B20 NiSi(001), 8.9 Å thick; RPBE; work function φ 4.52 eV [experiment: NiSi (Pnma): work function = 4.84 eV (approximate value)]
Na4MnNiCl8 (No. 10); PBE; effective mass of electrons 2.94 m_0
ZnMnTe2 (P312); LDA (remark: not the ground state; doubtful: it includes the strain energy of another functional's geometry); E_form 0.12 eV atom⁻¹
ZrSiC2(11-20) (No. 160), 6.6 Å thick; LDA; electron affinity χ 3.20 eV
Al2InGa3P6 (No. 8); r2SCAN; density ρ 3.635 g/cc; average nearest-neighbor distance ⟨d_NN⟩ 2.312 angstrom; unit cell dimension a 13.23 angstrom; lattice parameter b 3.893 angstrom; cell length c 11.14 angstrom; conventional unit-cell parameter β 116.1 deg
Al3GaAs3Sb (No. 6); rSCAN (remark: doubtful: it includes the strain energy of another functional's geometry); E_mix (ref. Al4As3Sb and Ga4As3Sb, both Pmm2) 2.095 meV/atom
GaPO4(100) (No. 82), 4.9 Å thick; HSE06@PBE; electron affinity χ 4.69 eV
CdSnAs2(11-20) (No. 166), 8.0 Å thick; optB88-vdW; E_surf 0.56 J/m²
ScTiH4 (No. 166); PBE; mean density of states in a window of roughly ±0.4 eV centred on E_F 0.325 states/eV per atom
CoTi, (110) film, about 8 Å thick, with Ga for the outermost Ti; LDA; magnetization M 0.00 Bohr magnetons per atom
NiPdGe2 (Pmn21); r2SCAN; E_form -0.31 eV atom⁻¹
zinc-blende SiGe; PBE; unit cell dimension a 5.613 angstrom; density ρ 3.783 g/cc; average nearest-neighbor distance ⟨d_NN⟩ 2.430 angstrom; average nearest-neighbor distance around Ge (CN = 4) 2.430 angstrom
TiSi2, (001) thin film, approximately 8 Å thick; PBE; mean density of states in a window of roughly ±0.2 eV centred on E_F 0.770 states/eV per atom
delafossite InCuO2 (No. 166); PBE; unit cell dimension a 3.347 angstrom; cell length c 17.57 angstrom; density ρ 6.147 g/cc; average nearest-neighbor distance ⟨d_NN⟩ 1.949 angstrom; smallest interatomic separation 1.863 angstrom [experiment: a = 3.292, c = 17.388 Å (diffraction)]
Si3C(11-20) (No. 160), 9.9 Å thick; r2SCAN; work function φ 4.87 eV
ZnAl2O4 spinel (Fd-3m), neutral Zn vacancy, 28-atom cell; PBE; average outward movement of the atoms coordinating the defect site 0.095 angstrom; largest displacement of a host atom 0.100 angstrom
SnPbSTe(11-20) (No. 160), 4.4 Å thick; HSEsol; computed minimum direct band gap 1.923 eV
LaOH (No. 129), arsenic on the oxygen site (AsO), on 1 of 8 sublattice sites; SevenNet-l3i5 (machine-learned potential); substitution energy 5.86 eV
Mo2S3Se (No. 156), phosphorus on the sulfur site (PS) (site 1 of 3), P doping level: 16.7%; HSE03; computed energy gap between occupied and unoccupied states 0.000 eV
SiGe5C6 (No. 157); PBEsol; reciprocal of the direction-averaged inverse hole effective mass 0.455 m_0; VRH shear modulus G 139.1 GPa; Young's modulus E in the Hill approximation 328.8 GPa; max. Γ phonon freq. (computed cell) 911.0 cm⁻¹; E_mix (ref. GeC and SiC, both P-6m2) 0.147 meV/atom; VRH Poisson's ratio 0.182
InGaO3 (No. 161); MACE-MPA-0 (machine-learned potential); E_form -1.83 eV atom⁻¹
SnBi (No. 119); LDA; average volume per atom 29.3 Å^3/atom
hcp Rh (P63/mmc), (11-20) surface, 9.5 Å film; rev-vdW-DF2; work function φ 4.61 eV [experiment: Rh (Fm-3m): work function = 4.98 eV (thermionic)]
delta-WN(11-20), 10.0 Å thick; PBE; mean density of states in a window of roughly ±0.2 eV centred on E_F 0.474 states/eV per atom